Simulation summary

Q: What does r²SCAN+D3(BJ) give for Sb2Se2Te (space group R3m, No. 160) (uniaxial [1-100] strain of +2.4%, laterally clamped)?
A: The computed band gap Eg is 0.42 eV.

Q: What does HISS give for AgSr2LaSe4 (space group P2/m)?
A: The computed band gap Eg is 2.12 eV.

Q: What does SCAN+rVV10 give for As6In7P (space group R3m, No. 160) (ε_[11-20] = +2%, uniaxial) (remark: doubtful: the gap is so narrow that the bands may be crossed or inverted)?
A: The computed band gap Eg is 0.02 eV.

Q: What does v2-sregTM give for Ba3Lu4O9 (space group R3, No. 146) (ε_[1-100] = +1.5%, uniaxial)?
A: The computed band gap Eg is 3.34 eV.
As measured, unstrained Ba3Lu4O9 (R3) has a band gap of 5.64 eV (powder, diffuse reflectance).

Q: What does HSE12+SOC give for YB2 (yttrium diboride) (space group Cmcm, No. 63)?
A: The computed band gap Eg is 0.00 eV.
Experimentally, YB2 (phase not stated) has a band gap of 0 eV (metallic, no gap).

Task: estimate the HSE result for AlPtY (space group P-62m, No. 189).
Answer: computed band gap Eg 0.00 eV

Q: What does HSE give for HgPbZn3S3Te2 (space group Cm)?
A: The computed band gap Eg is 1.78 eV.

Q: What does BEEF-vdW give for AgO (argentic oxide) (space group P42/mmc, No. 131)?
A: The computed band gap Eg is 0.00 eV.
In experiments on AgO (P21/c), the band gap is 1.1 eV (upper end of a quoted experimental range).

Task: estimate the Hartree-Fock result for Ba2Ga2O5 (space group C2/m).
Answer: computed band gap Eg 12.93 eV

Q: What does TASK give for Br2ClY (space group C2/m, No. 12) (biaxially strained by +0.75% in the (001) plane)?
A: The computed band gap Eg is 5.57 eV.

Task: estimate the WC result for B2 CaPd.
Answer: computed band gap Eg 0.00 eV

Task: estimate the r²SCAN+SOC result for BeZn4Se3Te2 (space group Imm2) (-1.5% uniaxial strain along [010], other dimensions held).
Answer: computed band gap Eg 1.66 eV

Task: estimate the HSE result for PtNiGe2Si2 (space group R-3m).
Answer: computed band gap Eg 0.00 eV

Task: estimate the HISS result for AlPt2Rh (space group P4/mmm, No. 123).
Answer: computed band gap Eg 0.00 eV

Q: What does DFT-LDA give for MoS4Te4W3 (space group P3m1, No. 156) ((0001)-plane biaxial strain: -3%, cell clamped out of plane)?
A: The computed band gap Eg is 0.00 eV.

Task: estimate the HSE result for CaGe6Pt2Sr (space group Amm2, No. 38).
Answer: computed band gap Eg 0.00 eV

Task: estimate the HSE12s result for BaMg2Cu2 (space group I4/mmm).
Answer: computed band gap Eg 0.00 eV

Task: estimate the optB88-vdW+U result for GeSe6SiZn2 (space group R3, No. 146) (ε_[0001] = -1.5%, uniaxial).
Answer: computed band gap Eg 0.20 eV

Task: estimate the vdW-DF3-opt1 result for NiRu3Sc2 (space group R-3m, No. 166).
Answer: computed band gap Eg 0.00 eV

Task: estimate the B3LYP+SOC result for As2Ga3InSb2 (space group Amm2, No. 38) (4 GPa) (remark: doubtful: the run may have ended in a false, metastable or unconverged electronic or spin state).
Answer: computed band gap Eg 0.53 eV

Task: estimate the PBEsol+DMFT result for AuNiPdSn2 (space group P3m1, No. 156).
Answer: computed band gap Eg 0.00 eV

Task: estimate the HISS result for Rh3Zn (space group Pmmm, No. 47).
Answer: computed band gap Eg 0.00 eV

Task: estimate the HSE result for NRu2 (space group P63/mmc, No. 194).
Answer: computed band gap Eg 0.00 eV

Task: estimate the GGA-PBEsol result for AlGaNiPd (space group P4mm, No. 99).
Answer: computed band gap Eg 0.00 eV